Compound  Symmetry  System  lab value  Functional  Remark  Result
tetragonal ZrOS  P4/nmm  -  -  GGA-PBEsol  -  direction-averaged hole mass mh (harmonic mean) 0.468 m_e
titanium mononitride (TiN)  -  under uniaxial strain of -0.8% in the [001] direction  unstrained TiN (Fm-3m): volume = 9.49 Å³/atom (diffraction)  PET-MAD-S 1.6 (machine-learned potential)  -  mean atomic volume 9.5 Å3/atom
Sc5AlN6  C2/m, #12  -  -  r²SCAN  doubtful: it includes the strain energy of another functional's geometry  E_form -2.02 eV/atom
lead zirconate titanate 50/50 (Pb2ZrTiO6)  P4/mmm, #123  -  -  GGA-PBEsol  -  E_form -2.45 eV/atom
Mn2PtGa  Pmmm, #47  -  -  MACE-MPA-0 (machine-learned potential)  -  E_form -0.30 eV/atom
Ga4PAs3  Pm, #6  P = 2 GPa  Ga4PAs3 (alloy, F-43m): band gap = 1.72 eV (film, photoluminescence)  HSE06@PBE  -  theoretical energy gap 1.59 eV
YVO4  I41/amd  +3% uniaxial strain along [110]  unstrained YVO4 (I41/amd): volume = 13.28 Å³/atom (diffraction)  GGA-PBEsol  -  mean atomic volume 13.2 Å3/atom
HfZrTi2O8  Cm, #8  under uniaxial strain of -2% in the [010] direction  -  r²SCAN  -  strain energy 3.606 meV/atom; tension-positive uniaxial stress -4.288 GPa